CrB-type GeY, (001) in-plane biaxial strain of +0.8% by DFT (r2SCAN) => a-axis lattice constant 4.314 Å, cell parameter along the b axis 10.82 Å, lattice constant c 3.939 Å, crystallographic density D_x 5.835 g cm⁻³, average nearest-neighbour interatomic distance 2.833 Å, smallest first-neighbour distance of germanium 2.686 Å; vs measured: GeY (Cmcm): a = 4.262, b = 10.694, c = 3.941 Å (powder, diffraction, on the paper's own axes)
WMoGeSi3 (Amm2) by DFT (r2SCAN) => a-axis lattice constant 4.579 Å, cell parameter along the b axis 4.576 Å, lattice constant c 7.901 Å, crystallographic density D_x 8.761 g cm⁻³, average nearest-neighbour interatomic distance 2.601 Å
cubic GaLi3 (Fm-3m), P = 3 GPa by DFT (r2SCAN) => a-axis lattice constant 6.151 Å, crystallographic density D_x 2.584 g cm⁻³, average nearest-neighbour interatomic distance 2.663 Å, mean distance d_avg of the 8 nearest atoms from the Ga site 2.663 Å
Hf4AlC2Te (P-6m2) by DFT (r2SCAN) => a-axis lattice constant 3.389 Å, lattice constant c 13.72 Å, crystallographic density D_x 10.87 g cm⁻³, average nearest-neighbour interatomic distance 2.463 Å
zinc-blende BeS (F-43m), -2% biaxial strain in the (111) plane by DFT (r2SCAN) => a-axis lattice constant 4.821 Å, crystallographic density D_x 2.437 g cm⁻³, average nearest-neighbour interatomic distance 2.080 Å, smallest first-neighbour distance of beryllium 2.080 Å, longest Be–neighbour distance in the first coordination sphere 2.109 Å, lattice strain perpendicular to the (111) planes 0.763 %; vs measured: unstrained BeS (cubic, F-43m): density 2.36 g/cm³ (298 K); unstrained BeS (sphalerite, F-43m): a = 4.86 Å (powder)
cubic indium mononitride (F-43m) by DFT (r2SCAN) => a-axis lattice constant 5.004 Å, crystallographic density D_x 6.828 g cm⁻³, average nearest-neighbour interatomic distance 2.167 Å, mean nearest-neighbour (NN) distance of nitrogen for a coordination number of 4 2.167 Å; vs measured: a = 4.98 Å (cubic, 300 K), density 6.97 g/cm³ (cubic, X-ray)
tetragonal GeInPt5 (P4/mmm) by DFT (r2SCAN) => a-axis lattice constant 3.991 Å, lattice constant c 7.182 Å, crystallographic density D_x 16.88 g cm⁻³, average nearest-neighbour interatomic distance 2.604 Å
tetragonal dimagnesium silicate (I-42d) by DFT (r2SCAN) => a-axis lattice constant 6.934 Å, lattice constant c 6.444 Å, crystallographic density D_x 3.017 g cm⁻³, average nearest-neighbour interatomic distance 1.732 Å, smallest first-neighbour distance of oxygen 1.635 Å, longest O–neighbour distance in the first coordination sphere 1.635 Å; vs measured: Mg2SiO4 (forsterite, Pnma): density 3.214 g/cm³ (at STP)
BaLaTe2 (R-3m), +2% biaxial strain in the (0001) plane by DFT (r2SCAN) => a-axis lattice constant 4.823 Å, lattice constant c 23.25 Å, crystallographic density D_x 5.652 g cm⁻³, average nearest-neighbour interatomic distance 3.349 Å, smallest first-neighbour distance of lanthanum 3.303 Å, longest La–neighbour distance in the first coordination sphere 3.303 Å
orthorhombic Cu6S4Se4SnW (Imm2) by DFT (r2SCAN) => a-axis lattice constant 7.785 Å, cell parameter along the b axis 7.842 Å, lattice constant c 11.04 Å, crystallographic density D_x 5.557 g cm⁻³, average nearest-neighbour interatomic distance 2.329 Å
LaIrSiN (P4/nmm) by DFT (r2SCAN) => a-axis lattice constant 4.019 Å, lattice constant c 8.213 Å, crystallographic density D_x 9.345 g cm⁻³, average nearest-neighbour interatomic distance 2.073 Å
orthorhombic AsGa2InN2 (Imm2) by DFT (r2SCAN) => a-axis lattice constant 3.487 Å, cell parameter along the b axis 3.629 Å, lattice constant c 15.14 Å, crystallographic density D_x 6.193 g cm⁻³, average nearest-neighbour interatomic distance 2.103 Å, smallest first-neighbour distance of arsenic 2.364 Å
CsCuSe (P21/m) by hybrid DFT (HSE06) => a-axis lattice constant 5.524 Å, cell parameter along the b axis 15.61 Å, lattice constant c 5.265 Å, crystallographic density D_x 4.030 g cm⁻³, average nearest-neighbour interatomic distance 2.742 Å, mean nearest-neighbour (NN) distance of selenium for a coordination number of 2 2.280 Å
orthorhombic Al2InN3 (Imm2), (001) in-plane biaxial strain of +2.4% by DFT (r2SCAN) => a-axis lattice constant 3.288 Å, cell parameter along the b axis 9.949 Å, lattice constant c 4.449 Å, crystallographic density D_x 4.810 g cm⁻³, average nearest-neighbour interatomic distance 1.941 Å, smallest first-neighbour distance of aluminum 1.898 Å
cubic FRb3Te (Pm-3m) by hybrid DFT (HSE06) => a-axis lattice constant 5.553 Å, crystallographic density D_x 3.907 g cm⁻³, average nearest-neighbour interatomic distance 3.007 Å, smallest first-neighbour distance of tellurium 3.927 Å, longest Te–neighbour distance in the first coordination sphere 3.927 Å
tetragonal Al2GaN3 (I-4m2), P = 6 GPa by DFT (r2SCAN) => a-axis lattice constant 3.096 Å, lattice constant c 13.09 Å, crystallographic density D_x 4.388 g cm⁻³, average nearest-neighbour interatomic distance 1.883 Å, smallest first-neighbour distance of aluminum 1.872 Å, longest Al–neighbour distance in the first coordination sphere 1.879 Å
trigonal C4MoSi2W (P3m1) by DFT (PBEsol) => a-axis lattice constant 3.088 Å, lattice constant c 11.02 Å, crystallographic density D_x 7.005 g cm⁻³, average nearest-neighbour interatomic distance 1.917 Å
rhombohedral strontium zincate (R-3m), (10-10) in-plane biaxial strain of -1% by DFT (r2SCAN) => a-axis lattice constant 3.834 Å, lattice constant c 17.70 Å, crystallographic density D_x 4.134 g cm⁻³, average nearest-neighbour interatomic distance 1.930 Å, smallest first-neighbour distance of strontium 2.509 Å, longest Sr–neighbour distance in the first coordination sphere 2.524 Å
hexagonal InNZr2 (P63/mmc), +1.5% strain applied along the [0001] axis by DFT (r2SCAN) => a-axis lattice constant 3.278 Å, lattice constant c 15.12 Å, crystallographic density D_x 7.347 g cm⁻³, average nearest-neighbour interatomic distance 2.494 Å, smallest first-neighbour distance of indium 3.148 Å, longest In–neighbour distance in the first coordination sphere 3.278 Å; vs measured: unstrained InNZr2 (MAX phase, P63/mmc): a = 3.27, c = 14.83 Å; unstrained InNZr2 (P63/mmc): density 7.53 g/cm³ (theoretical density from lattice parameters)
orthorhombic Ga2N3Sc (Cmc21) by DFT (r2SCAN) => a-axis lattice constant 3.286 Å, cell parameter along the b axis 17.33 Å, lattice constant c 5.171 Å, crystallographic density D_x 5.107 g cm⁻³, average nearest-neighbour interatomic distance 1.971 Å
GaAlAsSb (P3m1), at 4 GPa by DFT (r2SCAN) => a-axis lattice constant 4.085 Å, lattice constant c 6.757 Å, crystallographic density D_x 4.988 g cm⁻³, average nearest-neighbour interatomic distance 2.469 Å, smallest first-neighbour distance of aluminum 2.466 Å, longest Al–neighbour distance in the first coordination sphere 2.630 Å
orthorhombic Cl4CsKPd (Pmmm) by DFT (r2SCAN) => a-axis lattice constant 4.302 Å, cell parameter along the b axis 7.043 Å, lattice constant c 7.721 Å, crystallographic density D_x 2.983 g cm⁻³, average nearest-neighbour interatomic distance 2.629 Å, smallest first-neighbour distance of palladium 2.321 Å
VS2 (R-3m) by r²SCAN+D3(BJ) => a-axis lattice constant 3.234 Å, lattice constant c 17.70 Å, crystallographic density D_x 3.576 g cm⁻³, average nearest-neighbour interatomic distance 2.351 Å, smallest first-neighbour distance of vanadium 2.351 Å, longest V–neighbour distance in the first coordination sphere 2.351 Å
monoclinic HgSe2Zn (Cm), P = 2 GPa by DFT (r2SCAN) => a-axis lattice constant 13.69 Å, cell parameter along the b axis 4.109 Å, lattice constant c 7.219 Å, crystallographic density D_x 7.029 g cm⁻³, average nearest-neighbour interatomic distance 2.480 Å, smallest first-neighbour distance of mercury 2.632 Å